| Formula | Symmetry | System | Theory | Remark | Result | lab value |
|---|---|---|---|---|---|---|
| HfPt2S6 | #162 | - | DFT-LDA | - | lowest optical phonon frequency at Γ (imaginary shown as negative) -77.20 cm^-1 | - |
| COS | #160 | at 3 GPa | DFT-LDA | - | volume 15.2 Å³/atom | - |
| Co3Ge2 | #166 | - | DFT (PBEsol) | - | lattice parameter a 4.937 angstrom; unit cell dimension c 17.61 angstrom; density 8.630 g/cm³; average nearest-neighbor distance ⟨d_NN⟩ 2.381 angstrom | - |
| FeGeMnRh | #216 | - | PBEsol+SOC | - | net spin moment 1.01 μB/atom | - |
| Ga8S3Se4Te | #156 | -0.8% biaxial strain in the (0001) plane | rev-vdW-DF2 | doubtful: the gap is so narrow that the bands may be crossed or inverted | theoretical min. direct gap 0.106 eV | - |
| Ir4Zn3Si | I4/mmm | - | r²SCAN+SOC | - | E_form -0.37 eV atom⁻¹ | - |
| C10H24Cu2N4O8 | P-1 | at 0.5 GPa | r²SCAN+D4 | not the ground state | volume 8.1 Å³/atom | C10H24Cu2N4O8 (P-1) at ambient pressure: volume = 8.57 Å³/atom (123 K, diffraction) |
| As2Cu3KRb2 | #166 | - | vdW-DF3-opt2 | - | theoretical E_gap 1.36 eV | - |